Computed values

## tetragonal LiInO₂, +3% biaxial strain in the (001) plane
MACE-MPA-0+D3(BJ) (machine-learned potential) results
volume per atom: 11.2 Å3/atom

## Ga2AlP3 in Cm, Cm order with 39% unlike pairs
GGA-PBE results
volume per atom: 21.2 Å3/atom

## VWSi₄ in C2/m, +1% uniaxial strain along [010]
GGA-PBEsol results
volume per atom: 13.0 Å3/atom

## SiGe in Cm, +0.8% biaxial strain in the (001) plane
CHGNet 0.3.0 (machine-learned potential) results
volume per atom: 22.2 Å3/atom

## KLi₂BN₂ in I4/mmm, +0.5% biaxial strain in the (110) plane
DFT-LDA results
volume per atom: 11.1 Å3/atom

## NbMoN₂ in Cm, +2% biaxial strain in the (001) plane
PET-MAD-S 1.6 (machine-learned potential) results
volume per atom: 10.7 Å3/atom

## Ge₃Si₂ in R3m, +1.5% biaxial strain in the (100) plane
Tersoff (force field) results
volume per atom: 22.0 Å3/atom

## In2Ga3AlP6 in Cm
GGA-PBEsol results
volume per atom: 21.8 Å3/atom

## Ga5PAs4 in R3m
GFN1-xTB (tight binding) results
volume per atom: 23.7 Å3/atom

## Ni₄Al₂BiSb in Pm, -0.5% uniaxial strain along [001]
DFT-LDA results
volume per atom: 14.4 Å3/atom

## NbMo₂S₃Se₃ in P3m1
GFN1-xTB (tight binding) results
volume per atom: 18.0 Å3/atom

## RePt₉ in P6̄m2
DFT-LDA results
volume per atom: 14.7 Å3/atom

## Gd₂Au₂Ga₆Si₃ in I4mm
PBE+U results
volume per atom: 19.5 Å3/atom

## FeAsS in P2₁/c, -3% biaxial strain in the (100) plane
PET-OMat-S (machine-learned potential) results
volume per atom: 13.8 Å3/atom
measured: unstrained FeAsS (P21/c): volume = 14.62 Å³/atom (diffraction)

## Ca₂N in R3̄m, at 4.5 GPa
GGA-PBEsol results
volume per atom: 21.0 Å3/atom
measured: Ca2N (R-3m) at ambient pressure: volume = 24.02 Å³/atom (298 K, diffraction)

## LaPb3 in Pm-3m
GGA-PBE results
volume per atom: 30.8 Å3/atom
measured: volume = 30.16 Å³/atom (diffraction)